{"formula": "ilmenite magnesium metastannate", "xc": "PBEsol", "bulk modulus [GPa]": 152}
{"formula": "B2 RuZr", "sg": "#221", "xc": "PET-OMAD-S (machine-learned potential)", "bulk modulus [GPa]": 184}
{"formula": "rhombohedral magnesium germanium nitride", "sg": "#166", "case": "ε_[0001] = +0.8%, uniaxial", "xc": "PBEsol", "bulk modulus [GPa]": 192}
{"formula": "cubic ordered Si₀.₈₇₅Ge₀.₁₂₅", "sg": "#215", "xc": "PBE", "bulk modulus [GPa]": 85}
{"formula": "Cu3Au-type Cu₃Pd", "xc": "PBEsol", "bulk modulus [GPa]": 179}
{"formula": "TaNbP2", "sg": "P4/mmm", "xc": "PBEsol", "bulk modulus [GPa]": 192}
{"formula": "fluorite-type LaH2", "sg": "Fm-3m", "xc": "PBE", "bulk modulus [GPa]": 68, "experimental value": "bulk modulus 66.7 GPa (at room temperature, by high-pressure x-ray diffraction)"}
{"formula": "L10 PdPt", "sg": "P4/mmm", "xc": "PBEsol", "bulk modulus [GPa]": 252}
{"formula": "zinc-blende HgSe", "sg": "F-43m", "xc": "PBEsol", "bulk modulus [GPa]": 51, "experimental value": "bulk modulus 51.6 GPa (zinc blende, high-pressure elastic constant measurement)"}
{"formula": "NaCl-type tin antimonide", "xc": "PBE", "bulk modulus [GPa]": 52}
{"formula": "rock-salt NaF", "sg": "Fm-3m", "xc": "PBE", "bulk modulus [GPa]": 46, "experimental value": "bulk modulus 46.5 GPa (NaCl structure, 298 K, adiabatic)"}
{"formula": "rock-salt RbI", "sg": "Fm-3m", "case": "at 2 GPa", "xc": "LDA", "bulk modulus [GPa]": 24, "experimental value": "RbI (rocksalt, Fm-3m) at ambient pressure: bulk modulus 10.5 GPa (298 K, isothermal, from compiled compressibilities)"}
{"formula": "GaYN2", "sg": "P-4m2", "xc": "PET-OMat-S (machine-learned potential)", "bulk modulus [GPa]": 120}
{"formula": "cubic Mg₄Ag₄BiSb₃ (magnesium silver bismuth antimonide)", "sg": "#215", "xc": "PET-OMAD-S (machine-learned potential)", "bulk modulus [GPa]": 60}
{"formula": "body-centered tetragonal indium", "xc": "PET-OMAD-S (machine-learned potential)", "remark": "doubtful: it relaxed to a cell whose proportions differ from the given one's by over 8%", "bulk modulus [GPa]": 42, "experimental value": "bulk modulus 41.1 GPa (tetragonal, 298 K)"}
{"formula": "rocksalt thallous iodide", "xc": "PBEsol", "bulk modulus [GPa]": 19, "experimental value": "TlI (Cmcm): bulk modulus 17.1 GPa"}
{"formula": "tetragonal ordered Ga₀.₂₅Al₀.₇₅Sb", "sg": "#115", "xc": "PBEsol", "bulk modulus [GPa]": 53}
{"formula": "rhombohedral RbLaS₂ (rubidium lanthanum sulfide)", "sg": "#166", "xc": "PET-OMAD-S (machine-learned potential)", "bulk modulus [GPa]": 33}
{"formula": "wurtzite boron nitride", "xc": "PET-OMAD-S (machine-learned potential)", "bulk modulus [GPa]": 365, "experimental value": "bulk modulus 375 GPa (wurtzite)"}
{"formula": "LiAl", "sg": "Fd-3m", "case": "on the lattice of LiZn", "xc": "PET-OMAD-S (machine-learned potential)", "bulk modulus [GPa]": 76}
{"formula": "LuOF", "sg": "R-3m", "xc": "PET-OMAD-S (machine-learned potential)", "bulk modulus [GPa]": 133}
{"formula": "tetragonal Ti₂RuAl intermetallic", "sg": "#123", "xc": "PBEsol", "bulk modulus [GPa]": 161}
{"formula": "zinc-blende ZnS", "sg": "F-43m", "case": "at 10 GPa", "xc": "LDA", "bulk modulus [GPa]": 130, "experimental value": "ZnS (zincblende, F-43m) at ambient pressure: bulk modulus 76 GPa"}
{"formula": "trigonal ordered Sn₀.₁₂₅Si₀.₈₇₅", "sg": "#156", "xc": "PBEsol", "bulk modulus [GPa]": 82}